{"formula": "VK₂As₂", "sg": "Ibam, orthorhombic", "xc": "r2SCAN", "calculated smallest valence-to-conduction band separation at the same k-point [eV]": 0.25}
{"formula": "AgAuSe", "sg": "Pbcm", "xc": "HSE06", "calculated smallest valence-to-conduction band separation at the same k-point [eV]": 1.55}
{"formula": "InLiGeSe₄", "sg": "I4̄, tetragonal", "xc": "HSE06", "calculated smallest valence-to-conduction band separation at the same k-point [eV]": 2.86}
{"formula": "ZrLaF₇", "sg": "P2₁/m, monoclinic", "xc": "r2SCAN+rVV10", "calculated smallest valence-to-conduction band separation at the same k-point [eV]": 6.79}
{"formula": "Li3AuO2", "sg": "Ibam", "xc": "HSE06+D3", "calculated smallest valence-to-conduction band separation at the same k-point [eV]": 2.11, "density [g/cm3]": 6.98, "energy above the convex hull of competing phases [meV per atom]": 147}
{"formula": "Pt₃ZnO₆", "sg": "Cmmm, orthorhombic", "xc": "HSE06", "calculated smallest valence-to-conduction band separation at the same k-point [eV]": 1.28}
{"formula": "Ga₄B₉N₉Se₄", "sg": "P3m1, trigonal", "xc": "HSE06", "calculated smallest valence-to-conduction band separation at the same k-point [eV]": 3.04}
{"formula": "Li9NSe3", "sg": "Pm-3m", "xc": "HSE06", "calculated smallest valence-to-conduction band separation at the same k-point [eV]": 3.19}
{"formula": "BiRb₂Cs", "sg": "Fm3̄m, cubic", "xc": "HSE06", "calculated smallest valence-to-conduction band separation at the same k-point [eV]": 1.02}
{"formula": "Hf₂CuN₃", "sg": "Cmcm, orthorhombic", "xc": "HSE06", "calculated smallest valence-to-conduction band separation at the same k-point [eV]": 0.53, "density [g/cm3]": 9.31}
{"formula": "TcWK₂O₆", "sg": "P6̄m2, hexagonal", "xc": "r2SCAN", "calculated smallest valence-to-conduction band separation at the same k-point [eV]": 1.54}
{"formula": "BiCl₃", "sg": "P2₁/c, monoclinic", "xc": "HSE06", "calculated smallest valence-to-conduction band separation at the same k-point [eV]": 4.22}
{"formula": "PbF2", "sg": "I4/mmm", "xc": "r2SCANh", "calculated smallest valence-to-conduction band separation at the same k-point [eV]": 4.36, "density [g/cm3]": 9.32, "energy above the convex hull of competing phases [meV per atom]": 219, "expt.": "PbF2 (cubic, Fm-3m): band gap = 5.0 eV; PbF2 (phase not stated): density = 8.24 g/cm³ (298 K)"}
{"formula": "Ac2Te2Se", "sg": "R-3m", "xc": "HSE06", "calculated smallest valence-to-conduction band separation at the same k-point [eV]": 2.18}
{"formula": "As₂TeSeS", "sg": "P1, triclinic", "xc": "HSE06", "calculated smallest valence-to-conduction band separation at the same k-point [eV]": 1.06}
{"formula": "t-Na₃PS₄", "xc": "HSE06", "calculated smallest valence-to-conduction band separation at the same k-point [eV]": 3.37, "expt.": "band gap = 4.05 eV (powder, UV-vis diffuse reflectance)"}
{"formula": "RbHSO₄·H₂O", "sg": "P1, triclinic", "xc": "HSE06", "calculated smallest valence-to-conduction band separation at the same k-point [eV]": 7.33}
{"formula": "AlAsO₃", "sg": "R3̄, rhombohedral", "xc": "r2SCAN", "calculated smallest valence-to-conduction band separation at the same k-point [eV]": 4.96}
{"formula": "NbRb₄SbCl₁₂", "sg": "P4/mmm, tetragonal", "xc": "HSE06", "calculated smallest valence-to-conduction band separation at the same k-point [eV]": 0.45}
{"formula": "gamma-CaSO₄", "sg": "P6₂22, hexagonal", "xc": "PBE", "calculated smallest valence-to-conduction band separation at the same k-point [eV]": 5.67}
{"formula": "MnRbBr₃", "sg": "P6₃/mmc, hexagonal", "xc": "HSE06", "calculated smallest valence-to-conduction band separation at the same k-point [eV]": 4.62}
{"formula": "ordered Ba₀.₂Sr₀.₈O", "sg": "I4/m, tetragonal", "xc": "HSEsol", "calculated smallest valence-to-conduction band separation at the same k-point [eV]": 3.88, "density [g/cm3]": 5.42, "energy above the convex hull of competing phases [meV per atom]": 19}
{"formula": "Rb2K2O(O2)", "sg": "Cmmm", "xc": "r2SCAN", "calculated smallest valence-to-conduction band separation at the same k-point [eV]": 1.31}
{"formula": "Cs2Pb2S3", "sg": "R-3m", "xc": "HSE06", "calculated smallest valence-to-conduction band separation at the same k-point [eV]": 1.32}